NbS₇SeW₃ (Pm), -1% [100] uniaxial strain; GFN1-xTB (tight binding); volume 16.9 Å³/atom
Cd₂SeTe₂Zn (Imm2), +2% biaxial strain parallel to (100); Stillinger-Weber (force field); volume 30.5 Å³/atom
ordered SnS₀.₅Se₀.₅ (Pmn2₁), -1.5% biaxial strain parallel to (010); rev-vdW-DF2; volume 25.5 Å³/atom
CoNi₃ (P6₃/mmc); EAM (force field); volume 11.0 Å³/atom
CSi₉ (I-4m2); GFN1-xTB (tight binding); volume 19.4 Å³/atom
TaTi (R-3m); r2SCAN meta-GGA; volume 18.0 Å³/atom
SrFe2ZrO6 (P4/mmm), at 4 GPa; rigid-ion Morse (force field); volume 11.0 Å³/atom
ordered CsSnBr₁.₅I₁.₅ (Pmmm), +1.5% biaxial strain parallel to (001); MACE-MPA-0+D3(BJ) (machine-learned potential); volume 44.4 Å³/atom
ordered Y₂Hf₀.₅Zr₀.₅O₅ (Amm2), +0.75% biaxial strain parallel to (100); SevenNet-0 (machine-learned potential); volume 16.1 Å³/atom
rhombohedral aluminium carbide, +2.4% [1-100] uniaxial strain; DFT (PBE); volume 11.8 Å³/atom [experiment: unstrained Al4C3 (R-3m): volume 11.42 Å³/atom (diffraction)]
Al₂AsGa₂N₃ (Cm); DFT-LDA; volume 13.1 Å³/atom
PtZn₂ (Fm-3m); MACE-MPA-0 (machine-learned potential); volume 17.7 Å³/atom
ordered Si₀.₅Sn₀.₅ (P6₃mc); DFT-LDA; volume 26.7 Å³/atom
CuGaI₄ (I-4), +2.25% biaxial strain parallel to (001); DFT (PBEsol); volume 36.4 Å³/atom [experiment: unstrained CuGaI4 (I-4): volume 35.91 Å³/atom (diffraction)]
Al₃Eu₂Zn (R-3m); DFT (PBEsol); volume 20.5 Å³/atom
Nb₂W₃ (Fmmm); DFT (PBE); volume 16.8 Å³/atom